DFT results

transition-state theory on r2SCAN+rVV10 gives the reaction Hf(NMe2)4 → C8H23HfN4* + H* (by C-H scission; Hf(NMe2)4 = tetrakis(dimethylamido)hafnium) at a full inhibitor layer of aniline (bound by aniline → C6H6N* + ½ H2; 4.3 per nm²) on clean NiAl(110) surface (lateral cell area 0.92 nm², under 10 Pa of gas) (remark: not checked against measurements; a higher saddle may lie on the way; an unconfirmed saddle; the inhibitors move aside, over an unknown barrier; with estimated vibrations) a log10(r_net / s⁻¹) per site at 150 °C, competing reactions neglected of -33.5, a log10(r_net / s⁻¹) per site at 250 °C, competing reactions neglected of -28.4 and a log10(r_net / s⁻¹) per site at 350 °C, competing reactions neglected of -24.9.
ωB97X-D3(BJ) gives gaseous TeOF⁺ (singlet, cation of: fluorooxotellurium) a mode 1 harmonic frequency (3 modes sorted low to high) of 272 cm^-1, a mode 2 harmonic frequency (3 modes sorted low to high) of 739 cm^-1 and a mode 3 harmonic frequency (3 modes sorted low to high) of 1029 cm^-1.
PBEsol on rescaled r2SCAN geometries gives one additional O atom incorporated in an amorphous MoN matrix (mean over cells, most stable site half filled in equilibrium with ideal triplet O2 gas) (remark: not checked against measurements; a most stable site has a host atom moved to another place, and a lower one may have been missed; a learned potential made the glass) a log10 gas pressure (bar, 25 °C) of -94.5, a log10 gas pressure (bar, 100 °C) of -73.6 and a log10 gas pressure (bar, 400 °C) of -36.7.
ωB97X-D3(BJ) predicts that gaseous InEt(hmds)⁺ (singlet, cation of: (bis(trimethylsilyl)amido)(ethyl)indium) has an energy of zero-point vibrations of 8.038 eV.
one-shot HSE06 on r2SCAN+rVV10 orbitals and geometries gives a free-standing cubic (P-43m) ZrO2(111) slab with 2 cation layers (clean surface) (remark: not checked against measurements) an energy of the parent bulk crystal relative to the bulk monoclinic (P21/c) phase of 126.6 meV per cation.
r2SCAN meta-GGA gives TlNa (space group Cmcm) (r2SCAN-relaxed structure, c < b < a) a ρλ along the a axis at constant λ of 31.7 ×10⁻¹⁶ Ω m², a resistivity–mean free path product for transport along b, constant-λ approximation of 12.8 ×10⁻¹⁶ Ω m², a ρλ along the c axis at constant λ of 13.8 ×10⁻¹⁶ Ω m² and a ρ_0λ from the directionally averaged conductivity in the constant-mean-free-path approximation of 16.5 ×10⁻¹⁶ Ω m².
ωB97M-V//ωB97X-D3(BJ) gives the gas-phase fragmentation [Nb(NH2)]⁻ → [NH2]⁻ + Nb (remark: not checked against measurements) a dissociation energy (T = 0 K) of 3.75 eV.
r2SCAN meta-GGA gives S segregated at the Σ3 (111)[1-10] symmetric tilt grain boundary in fcc Rh (Γ = 1/0.75 atoms/nm²) (remark: only its sign was checked against measurements; the host has moments that may be an artifact) a Rice-Wang ΔW_sep per solute, most favorable free-surface site on either side of the fracture (< 0 embrittling) of -3.43 eV and an areal change in separation energy caused by the solute, for the most favorable site on either fracture surface of -0.73 J/m2.
B3LYP-D4/C-PCM with no outer waters predicts that [Ni(NH3)2(OH)(H2O)3]⁺ dissolved in water (octahedral coordination, spin triplet) has a bond length r(O-H) at the H bearing the most positive charge of 0.971 Å, an E_ZPE of 424.6 kJ mol⁻¹ and a number of atoms coordinated to Ni of 6.
optB86b-vdW predicts that the AbC/AcB structure of antiparallel (AP) bilayer HfS2 (under +4% biaxial strain, stacking listed bottom to top, anions in uppercase) (remark: not checked against measurements) has a potential step (top vacuum minus bottom vacuum) of 2.5 mV, an ω_shear (rigid layers) of 13.7 cm^-1, an ω_LBM (rigid layers) of 30.8 cm^-1 and an average electrostatic potential at the top-layer atoms relative to the bottom-layer atoms of -1.4 mV.
r2SCAN meta-GGA predicts that an In atom (bonded to 6 O; 3.39 Å from the defect) at interstitial H (charge -1; as a hydroxyl; nearest metals Zn at 2.6 Å, In at 2.6 Å, In at 2.7 Å, Ga at 3.0 Å and In at 3.4 Å) in InGaZnO4 (amorphous, quench rate = 270 K/ps) (remark: not checked against measurements; a learned potential made the glass; metals trap two of the electrons, and in HSE06 such forms are almost never as stable as charge +1; without the cell's charged background, about 0.2 eV higher per unit of positive charge; with the core hole its sign may differ) has an initial-state ΔBE(In 1s) vs. the In mean in the defect-free film of -0.47 eV and an initial-state ΔBE(In 1s) vs. the same atom without the defect of 0.20 eV.
ωB97M-V//r2SCAN+rVV10 gives the reaction NH3(g) → NH2* + H* (dissociative adsorption; NH2 goes to the Al atom and H to the N atom) at two top atoms that surface each other across a trough (bare Al and bare N) on AlN(10-10) surface without adsorbates (1.23 nm² simulation cell) (remark: r2SCAN+rVV10 missed its lab check on barriers) an activation energy from the adsorbed state of 0.24 eV, a transition-state energy relative to the separated reactants of -1.65 eV and an activation energy of the reverse reaction of 0.41 eV.
optB88-vdW//rev-vdW-DF2 gives a (201) slab of IrSi (space group Pnma) (outer planes as cut: Ir/IrSi/IrSi/Ir at depths of 0.0/0.2/1.2/1.5 Å, axes: 5.6 × 3.3 × 6.3 Å) (remark: not checked against measurements) a vacuum work function of 4.9 eV. Experimentally, IrSi (Pnma) has a work function of 5.08 eV (photoemission in UHV).
r2SCAN+rVV10 predicts that a free-standing (111) film of 5 cation layers cut from non-polar orthorhombic (Pbcn) HfO2 (indexed on a 4.9 × 5.7 × 5.2 Å cell, with 2 × (O replaced by NH) on each face per 48 Å² cell) (remark: not checked against measurements; it may have no barrier to the lower form; only metastable) has a γ_surf (mean of both faces, relative to the crystal and free NH3 and H2O at 0 K) of 2.4 J/m2, an E_form referenced to monoclinic P21/c bulk and free molecular NH3 and H2O at 0 K of 848.7 meV per cation, an E(products) − E(reactants) per O replaced by NH when the bare slab reacts with NH3 and liberates H2O of 1.079 eV and a ΔE above the lowest-energy configuration found for the same film of 97 meV per cation.
B2GP-PLYP-D3(BJ)//ωB97X-D3(BJ) predicts that gaseous ZrH(NHMe)3 (name: hydridotris(methylamido)zirconium) (remark: not checked against measurements; the ion is at best metastable) has an adiabatic electron affinity of -0.39 eV and a negative-ion vertical detachment energy of 0.12 eV.
transition-state theory on HSE06-D3(BJ)//r2SCAN+rVV10 gives the reaction Ru(chd)(CO)3 → Ru(chd)(CO)2* + CO (Ru(chd)(CO)3 = tricarbonyl(1,3-cyclohexadiene)ruthenium) at a full inhibitor layer of butylphosphonic acid (bound by BuPO3H2 + OH* → PC4H10O3* + H2O; 3.4 per nm²), less one molecule per cell, on OH-terminated amorphous SiO2 (4.1 OH nm⁻²) (lateral cell area 1.45 nm², under 10 Pa of gas) (remark: not checked against measurements; from a constrained structure, not a true saddle; one patch of a glass that a learned potential made; the slab has a lower form; with estimated vibrations) a log10 k_fwd (k_fwd in s⁻¹, adsorbed reactant) at 250 °C of -7.7.
HISS gives the Sn–vacancy complex (Sn_{Ge}–V_{Ge}) in Ge (μ_tot(q = -1) = 1 μB, μ_tot(q = -2) = 0 μB) (remark: it has rearranged away from the named sites; depends on the cell's size; from an extrapolated curve; such barriers missed their lab check, and real ones can be far lower) a ΔE_b for electron capture, q = -1 (classical, from potential energy curves along the configuration coordinate) of 1.92 eV.
rev-vdW-DF2 predicts that SiH3CH3 on the mixed cobalt/silicon-terminated CoSi (100) surface has a smallest bond length between Si of the adsorbate and Co of the surface of 2.23 Å, a shortest Si_ads–Si_surf distance of 2.54 Å, a smallest bond length between H of the adsorbate and Si of the surface of 1.73 Å, a smallest bond length between H of the adsorbate and Co of the surface of 1.53 Å, an adsorbate C–H bond length of 1.10 Å and an adsorbate C–Si bond length of 1.88 Å.
optB88-vdW//rev-vdW-DF2 gives CCCCC(a) → CCC(a) + C2(a) at the Al-terminated Al3Ta(110) surface (remark: the same calculation in rev-vdW-DF2 missed its lab check) an activation energy from the adsorbed reactant of 0.89 eV.
TASK on r2SCAN geometries predicts that titanium-doped R3m InGaZnO4 with a dopant concentration of 3.1×10²¹ cm⁻³ (25% of the indium sites) (host crystal with unmixed Ga and Zn layers at its undoped r2SCAN lattice constants, regularly spaced neutral dopants, without spin-orbit effects) (remark: not checked against measurements; dopant states pin the Fermi level, so the carrier count is an estimate) has a mag. moment/dopant of 0.95 μB, a local spin moment m_Ti of 0.89 μB and a magnetic moment on the atoms neighboring Ti of -0.10 μB.
ωB97M-V//ωB97X-D3(BJ) gives the gas-phase dissociation InMe(NEtMe) → InMe + NEtMe (remark: not checked against measurements) a BDE(0 K) of 1.03 eV.
r2SCAN-D4//ωB97X-D3(BJ) gives the gas-phase dissociative ionization e⁻ + Ti(OEt)3 → Ti(OEt)2⁺ + OEt + 2 e⁻ (remark: not checked against measurements; a structure keeps a stray imaginary mode) a thermochemical threshold at 0 K of 10.70 eV.
scalar-relativistic ωB97M-V gives an isolated pair of neutral Mg and Si atoms (lowest electronic state found, head-on collision, by centre-of-mass energy) (remark: not checked against measurements) a distance of closest approach r_0 at E = 1000 eV of 0.366 Å and a distance of closest approach r_0 at E = 3000 eV of 0.2251 Å.
transition-state theory on r2SCAN+rVV10 gives one H2O molecule in amorphous hydrogenated carbon (a-C:H) containing 36 at.% hydrogen (C96H54 model) (bottleneck site of one cell, centred 1.39 Å from the nearest atom of the original gas-free glass, encircled by 26 C ring atoms, nearest contact hydrogen to hydrogen at 1.83 Å) (remark: not checked against measurements; the glass is a bond-switching model; may hold only below about 10^3 Pa; for the intact gas, which may also react with the glass; uncertain by an order of magnitude or more; a real film may be far more permeable) a log10 P at 25 °C for that cell (dilute-gas permeability P in mol/(m·s·Pa)) of -43.0.